GaAl3N4 (space group R-3m, rhombohedral), -3% isotropic strain within the (0001) plane; PBEsol; cell volume per atom: 8 Å3/atom
Bi2Pt (space group Fm-3m); PBEsol; density of states N(E) averaged over approximately E_F ± 0.2 eV: 0.357 states/eV per atom; G_H: 28.37 GPa; VRH Young's modulus: 77.58 GPa; stiffness matrix element C11: 158.9 GPa; stiffness matrix element C12: 66.86 GPa; stiffness matrix element C44: 20.30 GPa
Sr2SnF8 (space group C2/m, monoclinic); MS2; computed lowest direct bandgap: 5.143 eV
niobium monosulfide (space group P-6m2, hexagonal); HSE12; computed bandgap: 0.0 eV
In2Ga2N3As (space group Pmm2, orthorhombic), +1.2% isotropic strain within the (010) plane; r²SCAN; longest N bond length in the first coordination shell: 2.191 angstrom; strain component in the direction normal to (010): -0.847 %
KCaP (space group P4/nmm, tetragonal); PET-MAD-S 1.6 (machine-learned potential); stiffness matrix element C44: 7.61 GPa; polycrystalline Poisson's ratio ν (Hill average): 0.287; isotropic aggregate V_P: 4.742 km s⁻¹; transverse acoustic velocity v_T in polycrystalline form: 2.593 km s⁻¹; Debye temperature Θ_D from the average sound velocity: 273.6 K
Hg2InAlI4 (space group P1); optB88-vdW; computed bandgap: 1.7 eV
L10 iron platinum; WC; density of states N(E) averaged over approximately E_F ± 0.2 eV: 0.634 states/eV per atom; mean Fermi velocity ⟨v_F⟩: 5.063 10⁵ m/s; spin polarization near the Fermi level: -33.57 %; maximum site-projected spin moment: 2.868 μB [lab value: ordered moment 2.8 μB (for Fe, by neutron diffraction, on a bulk sample)]